DFT results

ordered Cd<sub>0.5</sub>Zn<sub>0.5</sub>Te (space group P-4m2, No. 115), same cell size and shape as HgZnTe<sub>2</sub> / DFT-PBEsol / Voigt–Reuss–Hill shear modulus: 18.56 GPa / VRH Young's modulus: 48.86 GPa / elastic modulus C<sub>11</sub>: 72.95 GPa / elastic modulus C<sub>12</sub>: 22.73 GPa / elastic modulus C<sub>13</sub>: 36.72 GPa
In<sub>2</sub>GaAlSe<sub>6</sub> (indium gallium aluminum selenide) (space group P-6m2, No. 187) / MACE-MPA-0 (machine-learned potential) / Voigt–Reuss–Hill shear modulus: 13.58 GPa / VRH Young's modulus: 37.76 GPa / elastic modulus C<sub>11</sub>: 77.78 GPa / elastic modulus C<sub>12</sub>: 68.37 GPa / elastic modulus C<sub>13</sub>: 32.43 GPa / elastic modulus C<sub>33</sub>: 97.71 GPa
In<sub>2</sub>ScAlN<sub>4</sub> (indium scandium aluminum nitride) (space group P3m1, No. 156) / PET-MAD-S 1.6 (machine-learned potential) / Voigt–Reuss–Hill shear modulus: 59.97 GPa / VRH Young's modulus: 158.9 GPa / elastic modulus C<sub>11</sub>: 235.0 GPa / elastic modulus C<sub>12</sub>: 109.3 GPa / elastic modulus C<sub>13</sub>: 107.5 GPa / elastic modulus C<sub>33</sub>: 239.0 GPa
2H-AlP / GFN1-xTB (tight binding) / Voigt–Reuss–Hill shear modulus: 37.13 GPa / VRH Young's modulus: 94.41 GPa / E − E<sub>ZB</sub>: 4.18 meV per atom / Hill-averaged Poisson ratio: 0.271 / hardness (Vickers, empirical estimate): 5.607 GPa / v<sub>L</sub> (polycrystal): 7.274 km/s [experiment: AlP (zincblende, F-43m): Knoop hardness = 500 kgf/mm², or 4.9 GPa (300 K)]
ScVSi2 (space group Pmn21) / PET-OMat-S (machine-learned potential) / Voigt–Reuss–Hill shear modulus: 83.28 GPa / VRH Young's modulus: 205.5 GPa
LiCo<sub>2</sub>Sn intermetallic (space group Fm-3m, No. 225), same cell size and shape as LiPd<sub>2</sub>Sn / MACE-MPA-0 (machine-learned potential) / Voigt–Reuss–Hill shear modulus: 33.46 GPa / VRH Young's modulus: 79.38 GPa / elastic modulus C<sub>11</sub>: 59.77 GPa / elastic modulus C<sub>12</sub>: 33.37 GPa / elastic modulus C<sub>44</sub>: 61.19 GPa / Hill-averaged Poisson ratio: 0.186
Mo<sub>2</sub>Ru<sub>3</sub>Ag<sub>3</sub> intermetallic (space group Amm2, No. 38) / MACE-MPA-0 (machine-learned potential) / Voigt–Reuss–Hill shear modulus: 47.47 GPa / VRH Young's modulus: 129.1 GPa / Hill-averaged Poisson ratio: 0.359 / v<sub>L</sub> (polycrystal): 4.466 km/s / transverse sound velocity v<sub>t</sub> of the polycrystalline aggregate: 2.093 km/s / Debye temperature (elastic): 280.2 K
ordered Ge<sub>1.5</sub>Si<sub>1.5</sub>N<sub>4</sub> (space group R-3m, No. 166) / SevenNet-0 (machine-learned potential) / Voigt–Reuss–Hill shear modulus: 158.5 GPa / VRH Young's modulus: 400.1 GPa / elastic modulus C<sub>11</sub>: 546.6 GPa / elastic modulus C<sub>12</sub>: 183.4 GPa / elastic modulus C<sub>13</sub>: 125.7 GPa / elastic modulus C<sub>33</sub>: 563.6 GPa
hexagonal La<sub>2</sub>O<sub>3</sub> / DFT-PBEsol / Voigt–Reuss–Hill shear modulus: 43.64 GPa / VRH Young's modulus: 117.1 GPa / elastic modulus C<sub>11</sub>: 215.9 GPa / elastic modulus C<sub>12</sub>: 130.7 GPa / elastic modulus C<sub>13</sub>: 86.39 GPa
α-Al / EAM (force field) / Voigt–Reuss–Hill shear modulus: 30.20 GPa / VRH Young's modulus: 80.37 GPa / elastic modulus C<sub>11</sub>: 116.7 GPa / elastic modulus C<sub>12</sub>: 60.25 GPa / elastic modulus C<sub>44</sub>: 31.61 GPa / Hill-averaged Poisson ratio: 0.331 [experiment: shear modulus = 26.2 GPa (fcc, 99.996 mass% purity), Young's modulus = 70 GPa (bulk), C11 = 108.2 GPa (single crystal, 293 K, isothermal), C12 = 61.3 GPa (cubic, single crystal, 298 K), C44 = 28 GPa (fcc, single crystal, 300 K, literature measurements), Poisson's ratio = 0.345 (isotropic)]
CoAgAl<sub>2</sub> intermetallic (space group P4/mmm, No. 123) / PET-OMat-S (machine-learned potential) / Voigt–Reuss–Hill shear modulus: 49.68 GPa / VRH Young's modulus: 130.5 GPa / elastic modulus C<sub>11</sub>: 187.8 GPa / elastic modulus C<sub>12</sub>: 91.35 GPa / elastic modulus C<sub>13</sub>: 97.29 GPa / elastic modulus C<sub>33</sub>: 124.3 GPa
delafossite AgInO2 (space group R-3m) / DFT-PBE / Voigt–Reuss–Hill shear modulus: 30.98 GPa / VRH Young's modulus: 84.90 GPa / elastic modulus C<sub>11</sub>: 157.2 GPa / elastic modulus C<sub>12</sub>: 64.18 GPa / elastic modulus C<sub>13</sub>: 73.93 GPa